First-principles data

HfSn₂S₆ (R3̄) by rVV10 => hole mass (harmonic mean over directions) 0.470 m_e, shear modulus (Hill average) 18.98 GPa, Young's modulus (Hill average) 48.29 GPa, elastic constant C11 108.0 GPa, elastic constant C12 35.05 GPa
MgZn2SSeTe (P1) by hybrid DFT (HSE06) => calculated band gap 2.3 eV
MgPbSe₂ (Pmn2₁) by LAK => calculated smallest direct gap 1.868 eV
Ta₂WCN₂ (Amm2) by DFT (r2SCAN) => energy of formation -0.9 eV per atom
ordered In₂Sb₀.₅P₀.₅Bi (I4̄) by hybrid DFT (HSE06) => volume 34 Å³ per atom
CoCr₂SnO₆ (R3) by DFT (r2SCAN) => volume 10 Å³ per atom
TiNiSi₂ (P4/nmm) by LDA (VWN) => density of states within about 0.2 eV of the Fermi level 0.721 states/eV per atom
KNa₂Au₃SbP (R3m) by WC => energy of formation -0.4 eV per atom
CuH₂N (P4̄2₁m) by r2SCAN+D3(BJ) (remark: without LO-TO splitting) => top optical phonon 3386 cm⁻¹
ordered Mg₀.₂₅Hg₀.₁₂₅Zn₀.₆₂₅Te (P3m1) by HISS => calculated band gap 1.9 eV
LuH₂I (R3̄m) by optPBE-vdW => elastic constant C13 6.03 GPa, elastic constant C33 40.52 GPa, elastic constant C44 6.28 GPa, Poisson's ratio (Hill average) 0.267
Ta₅Mo₂ (R3̄m) by EAM (force field) => volume 17 Å³ per atom
ordered Cs₃Au₂Br₀.₅Cl₀.₅ (I4/mmm) by DFT (r2SCAN) => lowest optical phonon at the zone centre (negative if imaginary) 22.92 cm⁻¹, mean electronic relative permittivity 4.122, long-wavelength refractive index (mean over directions) 2.030, birefringence (extraordinary less ordinary index) -0.091
La₂Ir₂Ag (Immm) by rev-vdW-DF2 => density of states within about 0.2 eV of the Fermi level 0.658 states/eV per atom
ordered Mg₀.₄Hg₀.₄Zn₀.₂Se (R3m) by DD-r2SCANH => calculated smallest direct gap 1.428 eV
LiSr₂PO (P4/mmm) by SevenNet-0+D3(BJ) (machine-learned potential) => lowest optical phonon at the zone centre (negative if imaginary) 58.32 cm⁻¹
ordered CuTa₀.₇₅Nb₀.₂₅O₃ (C2) by r2SCAN+D3(BJ) (remark: doubtful) => mean electron mass 2.08 electron masses
ordered W₀.₅Mo₀.₅S₁.₇₅Se₀.₂₅ (P3m1), ε_biax = +1.5% in the (0001) plane, all other strains zero by r2SCAN+D3(BJ) => mean distance to the nearest neighbour 2.425 Å, shortest distance from Mo to its first shell of neighbours 2.407 Å, longest distance from Mo to its first shell of neighbours 2.518 Å
ordered Ga₀.₂₅Al₀.₇₅Sb₀.₇₅As₀.₂₅ (Pmm2) by DFT (r2SCAN) => volume 28 Å³ per atom
FeB-type manganese monoboride (Pnma), (100) biaxial strain, ε = -2% by r2SCAN+rVV10 => density of states within about 0.2 eV of the Fermi level 0.225 states/eV per atom, spin polarisation near the Fermi level -14.12 %, largest spin moment on one atom 2.208 μB
Na2HgSnCl6 (R3) by DFT (r2SCAN) => density 3.604 g/cm³, mean distance to the nearest neighbour 2.712 Å, lattice constant a 6.983 Å, lattice constant c 18.92 Å, mean distance from the Hg site to its 6 nearest neighbours 2.708 Å
MnCo (P4/mmm) by SOGGA => net moment 0.4 μB per atom
Ca2SSe (R-3m), +1.5% biaxial strain in the (0001) plane, other dimensions held by r2SCANh => calculated smallest direct gap 4.104 eV
Pb₂AlTaO₆ (Fm3̄m) by GAM => energy of formation -1.8 eV per atom
TaWSi₂As₂ (P4mm) by DFT (r2SCAN) => density of states within about 0.2 eV of the Fermi level 0.254 states/eV per atom, Drude plasma energy (mean over directions) 3.398 eV, Drude plasma energy (in the basal plane) 3.695 eV, Drude plasma energy (along c) 2.706 eV, resistivity times mean free path, ρλ (mean over directions) 22.92 10⁻¹⁶ Ω m², resistivity times mean free path, ρλ (in the basal plane) 19.38 10⁻¹⁶ Ω m²
beta-zirconium monosilicide, uniaxially strained by +1.2% along [010] by PET-OMat-S (machine-learned potential) => volume 18 Å³ per atom [measured: unstrained ZrSi (Cmcm): volume 17.49 Å³/atom (diffraction)]
Sr₂Ga₂Al (Immm) by DFT-PBEsol => longitudinal speed of sound in a polycrystal 3.936 km/s, transverse speed of sound in a polycrystal 2.223 km/s, elastic Debye temperature 245.5 K
GePb2Te3 (P-3m1), at 2 GPa by DFT (r2SCAN) (remark: without LO-TO splitting) => top optical phonon 146 cm⁻¹
AgGaGeSeS3 (P1) by PET-OMat-S+D3(BJ) (machine-learned potential) => lowest optical phonon at the zone centre (negative if imaginary) 51.44 cm⁻¹
Bi₂Te₂O₇ (C2/m) by DFT-PBEsol => calculated smallest direct gap 2.919 eV
Mg2HfTiO6 (R3) by evGW0@PBEsol => calculated band gap 6.5 eV
ScNbSn (P4/nmm) by OFR2 => energy of formation -0.5 eV per atom